Simulation summary

| formula | symmetry | system | functional | remark | result | expt. |
|---|---|---|---|---|---|---|
| Ba2ZrPbO6 | P4/mmm | at 8 GPa | r²SCANh | - | calculated band gap 3.13 eV | - |
| orthorhombic ordered Hf0.5Ti0.5Si2 | Amm2, #38 | uniaxial strain ε = +2% along [100] | MACE-MPA-0 (machine-learned potential) | - | volume 15.4 Å³/atom | - |
| tetragonal ordered HgS0.25Te0.75 | P-4m2, #115 | - | Stillinger-Weber (force field) | - | shear modulus (Hill average) 15.83 GPa; Young's modulus (Hill average) 42.74 GPa; elastic constant C11 70.18 GPa; elastic constant C12 32.29 GPa; elastic constant C13 39.63 GPa; elastic constant C33 62.76 GPa | - |
| orthorhombic GeSi2O6 | C222, #21 | uniaxial strain ε = +2% along [001] | PBE0@PBE | - | calculated band gap 6.90 eV | - |
| indium phosphide | - | - | r2SCAN | - | mean electron effective mass 0.07 m_e | electron mass 0.075 m_e (300 K) |
| trigonal MgHgZnO3 | P3m1, #156 | - | revPBE | - | elastic constant C44 22.54 GPa | - |
| monoclinic Ir2WTiO8 | Pm, #6 | - | CHGNet 0.3.0 (machine-learned potential) | - | lowest optical phonon at the zone centre (negative if imaginary) -106.9 cm⁻¹ | - |
| rhombohedral CuGaCr2Se6 | R3, #146 | uniaxial strain ε = +1% along [0001] | PBEsol | - | volume 19.4 Å³/atom | - |
| trigonal GaBSb2 | P3m1, #156 | - | r2SCAN | - | density of states within about 0.2 eV of the Fermi level 0.073 states/eV per atom; shear modulus (Hill average) 46.66 GPa; Young's modulus (Hill average) 114.4 GPa; elastic constant C11 128.9 GPa; elastic constant C12 39.51 GPa; elastic constant C13 27.98 GPa | - |
| hexagonal close-packed calcium | - | input structure: Cmcm, No. 63 | PBE | - | volume 41.0 Å³/atom | Ca (Fm-3m): volume 43.34 Å³/atom (diffraction) |
| monoclinic ordered Ge0.4Si0.6 | Cm, #8 | at p = 2 GPa | HSE06 | - | calculated band gap 1.09 eV | - |
| cubic Ag2YAuCl6 | Fm-3m, #225 | - | SevenNet-0 (machine-learned potential) | - | formation energy -0.84 eV/atom | - |
| hexagonal tungsten phosphide | P63mc, #186 | - | WC | - | volume 16.0 Å³/atom | WP (Pnma): volume 14.39 Å³/atom (diffraction) |
| zincblende Si0.5Ge0.5 | - | - | PBEsol | without LO-TO splitting | highest zone-center phonon frequency 404 cm-1 | Si0.5Ge0.5 (diamond-type random alloy, Fd-3m): highest zone-centre phonon 490 cm⁻¹ (film, 300 K, Raman scattering) |
| TiCo6Ge6 | P6/mmm | - | TPSS | - | calculated band gap 0.00 eV | - |
| rhombohedral ordered ScIn0.5Ga0.5O3 | R3, #146 | ε_biax = -2.25% in the (0001) plane | PBEsol | - | lattice constant a 5.181 Å; lattice constant c 14.31 Å; density 5.547 g/cm³; mean distance to the nearest neighbour 1.996 Å; shortest distance from In to its first shell of neighbours 2.092 Å; longest distance from In to its first shell of neighbours 2.241 Å | - |
| YSc2GaN4 | Cm | - | PET-OMat-S+D3(BJ) (machine-learned potential) | - | volume 11.7 Å³/atom | - |
| orthorhombic CoCuGaSb | Pmc21, #26 | - | SevenNet-l3i5 (machine-learned potential) | - | lowest optical phonon at the zone centre (negative if imaginary) 69.25 cm⁻¹ | - |
| hexagonal GeV4O7 | P63, #173 | - | PBE+U | - | lattice constant a 7.936 Å; lattice constant c 5.076 Å | - |
| monoclinic yttrium niobate | P21, #4 | ε_biax = -3% in the (001) plane | TPSS | - | volume 11.8 Å³/atom | unstrained YNbO4 (C2/c): volume 12.22 Å³/atom (diffraction) |
| defect chalcopyrite cadmium gallium selenide | - | ε_biax = +3% in the (001) plane | HSE06 | - | calculated band gap 2.29 eV | unstrained CdGa2Se4 (I-4): band gap 2.47 eV (powder, 295 K, diffuse reflectance) |
| rhombohedral ordered In0.2Ga0.8As | R3m, #160 | - | PET-OMat-S (machine-learned potential) | - | lowest optical phonon at the zone centre (negative if imaginary) 35.24 cm⁻¹ | - |
| trigonal TaMoN2 | P-3m1, #164 | ε_biax = -1.6% in the (10-10) plane | PBE | - | density of states within about 0.2 eV of the Fermi level 0.393 states/eV per atom; mean Fermi velocity 6.016 10⁵ m/s; energy relative to the unstrained cell 11.63 meV/atom; mean in-plane stress, positive in tension -11.22 GPa | - |
| monoclinic scandium aluminate | Cm, #8 | ε_biax = -1% in the (100) plane | PBE | - | volume 11.4 Å³/atom | unstrained ScAlO3 (Pnma): volume 9.30 Å³/atom (293 K, diffraction) |